Simulation summary

fluorite-type strontium dibromide; r2SCAN+rVV10; ΔHf: -2.40 eV/atom; vs expt.: SrBr2 (P4/n): formation enthalpy -718.1 kJ/mol, or -2.481 eV/atom (quoted from a thermochemical compilation)
CoB3S3 in Cmc21; PBEsol; ΔHf: -0.24 eV/atom
LiMgHf2Si2 in P-4m2; PBE; ΔHf: -0.47 eV/atom
ordered Na2W0.625Mo0.375O4 in P-43m; BEEF-vdW; ΔHf: -2.19 eV/atom
Tl2SiSe3 in P-1; r2SCAN+rVV10; ΔHf: -0.55 eV/atom
PbTaF7 in C2/c; r2SCAN; ΔHf: -3.20 eV/atom
rosiaite-type lead metaantimonate; HSE06+D3; ΔHf: -1.44 eV/atom
Fe2La2Si2C in C2/m; r2SCAN; ΔHf: -0.51 eV/atom
Al2Sr2O5 in Ima2; r2SCAN; ΔHf: -3.21 eV/atom
Ni2Er2I in P63/mmc; r2SCAN; ΔHf: -0.74 eV/atom
U2PbO7 in R-3m; r2SCAN; ΔHf: -2.85 eV/atom
YOAt in R-3m; HSE06+D3; ΔHf: -2.76 eV/atom
TiFe2Si in Fm-3m; r2SCAN; ΔHf: -0.53 eV/atom
ThSrSb in P4/nmm; r2SCAN+rVV10; ΔHf: -0.85 eV/atom
ZrBiLiF8 in I-4; BEEF-vdW; ΔHf: -3.23 eV/atom
KIO3 (potassium iodate) in R3c; r2SCAN; ΔHf: -1.03 eV/atom; vs expt.: KIO3 (P1): formation enthalpy -508 kJ/mol (298 K)
LaB6 (lanthanum hexaboride) in Pm-3m; PBEsol; ΔHf: -0.56 eV/atom; vs expt.: formation enthalpy -400 kJ/mol, or -0.592 eV/atom (cubic hexaboride)
PdSmAs in P63mc; r2SCAN; ΔHf: -1.33 eV/atom
L21 InAu2Lu; r2SCAN; ΔHf: -0.73 eV/atom
MnP-type molybdenum monoarsenide; r2SCAN; ΔHf: -0.27 eV/atom
HfSi3 in Cmmm; r2SCAN; ΔHf: -0.30 eV/atom
Hf2Ge3Te in Cmcm; r2SCAN+rVV10; ΔHf: -0.65 eV/atom
NaLuS2 (sodium lutetium sulfide) in R-3m; r2SCAN; ΔHf: -2.11 eV/atom
Al5Co3Fe2 in R-3m; r2SCAN; ΔHf: -0.38 eV/atom